When HfN<sub>5</sub>VZr<sub>3</sub> [I4mm, tetragonal] is calculated with MACE-MPA-0 (machine-learned potential) (remark: not the ground state), the mean atomic volume is 11.6 Å³/atom. When In2GaAl2As5 [C2/m] is calculated with DFT (r2SCAN), the mean atomic volume is 20.3 Å³/atom. When MoS<sub>5</sub>SeSnW [Cm, monoclinic] is calculated with rev-vdW-DF2, the mean atomic volume is 20.3 Å³/atom. When Pd<sub>2</sub>Se<sub>3</sub>Sn<sub>2</sub>Te<sub>5</sub> [P1, triclinic] is calculated with DFT-PBEsol, the mean atomic volume is 26.2 Å³/atom. When TaPt [Pmma] is calculated with r2SCAN+SOC, the mean atomic volume is 16.1 Å³/atom. When S<sub>4</sub>Se<sub>2</sub>TaW<sub>2</sub> [Cm, monoclinic] is calculated with rVV10, the mean atomic volume is 19.9 Å³/atom. We ran PET-OMAD-S (machine-learned potential) on Al<sub>6</sub>Co<sub>5</sub>Ni [P2/m, monoclinic] and found that its mean atomic volume is 11.3 Å³/atom. We ran MACE-MPA-0 (machine-learned potential) on As<sub>2</sub>CdCoMgO<sub>8</sub> [P1, triclinic] and found that its mean atomic volume is 13.5 Å³/atom. We ran rSCAN on CGeSi<sub>4</sub>Sn<sub>2</sub> [Pm, monoclinic] and found that its mean atomic volume is 21.0 Å³/atom. Experiment gives I6Rb2Sn (Fm-3m) a volume of 43.36 Å³/atom (diffraction). When I<sub>6</sub>Rb<sub>2</sub>Sn [P2<sub>1</sub>/c, monoclinic] is calculated with DFT-PBEsol, the mean atomic volume is 41.2 Å³/atom. When CrRu<sub>2</sub>Sn [Fm-3m, cubic] is calculated with DFT-PBEsol (remark: not the ground state), the mean atomic volume is 14.6 Å³/atom. We ran DFT (r2SCAN) on Ag<sub>8</sub>Y<sub>3</sub> [C2/m, monoclinic] and found that its mean atomic volume is 20.4 Å³/atom. We ran DFT-PBEsol on Nb<sub>5</sub>PdTi<sub>2</sub> [I4/mmm, tetragonal] and found that its mean atomic volume is 16.6 Å³/atom. We ran PET-OMat-S (machine-learned potential) on CaFe2SiP [I4mm] and found that its mean atomic volume is 14.7 Å³/atom. We ran PET-MAD-S 1.6+D3(BJ) (machine-learned potential) on As<sub>6</sub>CdSb<sub>2</sub>Sn<sub>4</sub>Zn<sub>3</sub> [P1, triclinic] and found that its mean atomic volume is 27.0 Å³/atom. When SrCa3Se4 [Imma] is calculated with DFT (r2SCAN), the mean atomic volume is 27.5 Å³/atom. When La<sub>2</sub>PdZn [P2<sub>1</sub>/m, monoclinic] is calculated with DFT (r2SCAN), the mean atomic volume is 26.7 Å³/atom. When CGaHf<sub>2</sub> [R-3m, rhombohedral] is calculated with DFT-PBEsol, the mean atomic volume is 15.8 Å³/atom. As measured, Ca2O4Si (P21/c) has a volume of 12.36 Å³/atom (diffraction). We ran hybrid DFT (HSE06) on K2NiF4-type Ca<sub>2</sub>O<sub>4</sub>Si and found that its mean atomic volume is 10.6 Å³/atom. We ran PET-OMat-S+D3(BJ) (machine-learned potential) on CuIn₂AsTe₂ [F222, #22] and found that its mean atomic volume is 29.4 Å³/atom. When AgCuRb<sub>2</sub>S<sub>4</sub>Zn<sub>2</sub> [C2/m, monoclinic] is calculated with optB88-vdW, the mean atomic volume is 23.9 Å³/atom. When As<sub>2</sub>NiSrTa [F222, orthorhombic] is calculated with SCAN+rVV10, the mean atomic volume is 20.2 Å³/atom. In the lab, Br5CsSn2 (I4/mcm) shows a volume of 34.36 Å³/atom (diffraction). When Br<sub>5</sub>CsSn<sub>2</sub> [I4/mcm, tetragonal] is calculated with DFT (r2SCAN), the mean atomic volume is 35.9 Å³/atom. When MgCoNi₂N [P4/mmm, #123] is calculated with DFT (r2SCAN), the mean atomic volume is 10.8 Å³/atom.